Simulation summary

[PBE+D3(BJ)] NbS2 (P-3m1), +1% (0001) biaxial strain: volume per atom = 18.5 A^3/atom
[PBEsol] Cd2ZnS2Se (Imm2), -2.4% (010) biaxial strain: volume per atom = 23.2 A^3/atom
[r²SCAN] NiTi (P21/m), -1.5% biaxial strain in the (010) plane: volume per atom = 13.3 A^3/atom; vs experiment: unstrained NiTi (P21/m): volume 13.70 Å³/atom (diffraction)
[PBEsol] Sr2PbSnO6 (P4/mmm), at a pressure of 2.5 GPa: volume per atom = 14.0 A^3/atom
[SevenNet-l3i5 (machine-learned potential)] CoPtPdNi (Cmmm), uniaxial [001] strain of +1%: volume per atom = 13.5 A^3/atom
[Stillinger-Weber (force field)] HgTe (P6_3mc): volume per atom = 33.7 A^3/atom; vs experiment: HgTe (F-43m): volume 34.01 Å³/atom (diffraction)
[PET-OMat-S (machine-learned potential)] Fe3Pt3PdNi5 (Pm), uniaxial [100] strain of +0.5%: volume per atom = 12.9 A^3/atom
[PBEsol] Pb3Sn2ZnS6 (P4mm), at 0.5 GPa: volume per atom = 23.6 A^3/atom
[PBEsol] ZrTiN2 (P4/mmm), +0.5% (110) biaxial strain: volume per atom = 10.8 A^3/atom
[RPBE] Ag5NiSn2 (Pmm2), uniaxial [001] strain of +2.4%: volume per atom = 19.3 A^3/atom
[CHGNet 0.3.0 (machine-learned potential)] MgMnOS (Cm), uniaxial [100] strain of +1.2%: volume per atom = 14.4 A^3/atom
[PET-MAD-S 1.6 (machine-learned potential)] K2NiF4-type Ca2GeO4: volume per atom = 11.7 A^3/atom; vs experiment: Ca2GeO4 (Pnma): volume 14.46 Å³/atom (295 K, diffraction)
[SCAN] TaTi2Al6 (C222): volume per atom = 16.4 A^3/atom
[PBEsol] TiCo4Ni3Si4 (Pm): volume per atom = 10.9 A^3/atom
[PET-OMAD-S (machine-learned potential)] Hf3ZrO8 (Pmm2): volume per atom = 10.9 A^3/atom
[AM05] Hf2GeSiO8 (P-4m2): volume per atom = 24.3 A^3/atom